## B₄C₂TeSe, freestanding sheet
PBEsol results
calculated band gap: 0.00 eV

## Ta₂NbVO₁₀ in Pm, #6
RPBE results
calculated band gap: 1.54 eV

## CaHfO2F2 in R3m, (11-20) surface, 5.5 Å film
HSE06@PBE results
calculated band gap: 6.18 eV

## Th₄O₄SeS₃ in I4mm, #107
r2SCAN+D3(BJ) results
calculated band gap: 1.46 eV

## (110) YAl₂N₃ surface in Cmc2₁, #36, film 10.0 angstroms in thickness
HSE06 results
calculated band gap: 2.93 eV

## InGa2AsSb2 in P3m1
PBEsol+D3(BJ) results
calculated band gap: 0.00 eV

## (101) dizirconium silicide surface in I4/mcm, #140, film 4.1 angstroms in thickness
AM05 results
calculated band gap: 0.00 eV
measured: bulk Zr2Si (tetragonal, I4/mcm): band gap 0 eV (metallic, no gap)

## β-Sn3N4 in P63/m, (0001) surface, 5.2 Å film
PBE results
remark: doubtful: the gap is so narrow that the bands may be crossed or inverted
calculated band gap: 0.04 eV
measured: bulk Sn3N4 (γ, spinel, Fd-3m): band gap 1.6 eV (direct, approximate)

## Cd₂Zn₆S₆TeSe in Pm, #6
HSE06@PBE results
calculated band gap: 1.50 eV

## 3R-tungsten(IV) sulfide, freestanding sheet, 5 layers thick
HSE06@PBE results
calculated band gap: 1.41 eV
measured: WS2 (R3m): optical gap 1.95 eV (film, 1 layer, 295 K, micro-photoluminescence peak)

## α-cristobalite SiO2 in P41212
r²SCAN results
calculated band gap: 6.34 eV
measured: SiO2 (phase not stated): band gap 8.8 eV

## (010) tin(IV) oxide surface in Pbca, #61, film 4.8 angstroms in thickness
HSE03 results
calculated band gap: 3.70 eV
measured: bulk SnO2 (tetragonal): band gap 3.6 eV (bulk value)